First-principles data

Within GGA-PBEsol, SnGe in Iba2 is found to have an atomic volume of 26 A^3/atom.
Within GFN1-xTB (tight binding), rock-salt BP is found to have an atomic volume of 11 A^3/atom. Experiment gives BP (F-43m) a volume of 11.77 Å³/atom (diffraction).